Crystal & Symmetry & Functional & Remark & ΔEf [eV/atom] & experiment \\
\hline
lithium borocarbide & P-6m2, #187 & PBEsol+D3(BJ) & - & -0.42 & - \\
TiIr2 & Cmmm & OFR2 & doubtful: it includes the strain energy of another functional's geometry & -0.82 & - \\
potassium tellurate(VI) & I-42m, #121 & SevenNet-0+D3(BJ) (machine-learned potential) & - & -1.45 & - \\
Mg2Zn6S5Se3 & P3m1, #156 & DFT-r2SCAN & - & -1.08 & - \\
RbNaZnS2 & C2/c, #15 & DFT-HSE06 & - & -1.14 & - \\
La2PSb & P4/mmm, #123 & r2SCAN+rVV10 & - & -1.58 & - \\
TaTiC2 & Pmmn, #59 & DFT-HSE06 & - & -0.94 & - \\
Ta3W2Mo & P4/mmm, #123 & RPA@r2SCAN & - & -0.12 & - \\
Sr3Ti2ZrO9 & P-3m1, #164 & DFT-r2SCAN & - & -3.48 & - \\
Ca3Cd6BiSb2 & C2/m, #12 & DFT-HSE06 & - & -0.42 & - \\
TaNbCr4C4N2 & Imm2 & DFT (LDA) & doubtful: it includes the strain energy of another functional's geometry & -0.45 & - \\
MgCuP & P-62m, #189 & DFT-r2SCAN & - & -0.50 & - \\
ZnCdTe2 & Pmc2_1, #26 & PET-OMat-S (machine-learned potential) & - & -0.46 & - \\
Fe6Sn3SiGe2 & Immm, #71 & DFT-HSE06 & - & 0.80 & - \\
Sr5SSe4 & I4/mmm, #139 & MACE-MPA-0 (machine-learned potential) & - & -2.09 & - \\
FrLi3S2 & P-3m1, #164 & r2SCAN+SOC & - & -1.17 & - \\
CaAuF5 & P-1, #2 & DFT-PBEsol & - & -2.27 & - \\
Zr5TiZn2In4 & I4/mmm, #139 & PET-OMat-S (machine-learned potential) & - & -0.27 & - \\
Sr2ScSbO6 & Fm-3m, #225 & DFT-r2SCAN & - & -2.96 & - \\
Nb3Ru & P4/mmm, #123 & DFT-HSE06 & doubtful: it includes the strain energy of another functional's geometry & -0.32 & - \\
TiRuO3 & R-3, #148 & DFT-r2SCAN & - & -2.13 & - \\
In3AlSb3As & Pmm2, #25 & DFT-HSE06 & - & -0.26 & - \\
YAg & Cmcm & BEEF-vdW & - & -0.27 & YAg (Pm-3m): formation enthalpy -53.6 kJ/mol \\
Ca2ZnO3 & P-3m1, #164 & DFT-PBEsol & - & -2.45 & - \\
Ta3N2S & P6_3/mmc, #194 & DFT-r2SCAN & - & -0.84 & - \\
W2TiSiC4 & P3m1, #156 & BEEF-vdW & - & 0.19 & - \\
Ca2MgSnN & P4/mmm, #123 & TM & - & -0.77 & - \\
YNbGe & P4/nmm, #129 & rev-vdW-DF2 & - & -0.68 & - \\
SrZrAg2 & P4/mmm, #123 & DFT-PBEsol & - & -0.06 & - \\
Cd4ZnS3Se2 & R3m, #160 & TM & - & -0.58 & - \\
AgZr4InC2 & P-6m2, #187 & DFT-HSE06 & - & -0.69 & - \\
LaTi2Si2C & P4/mmm, #123 & DFT-r2SCAN & - & -0.86 & - \\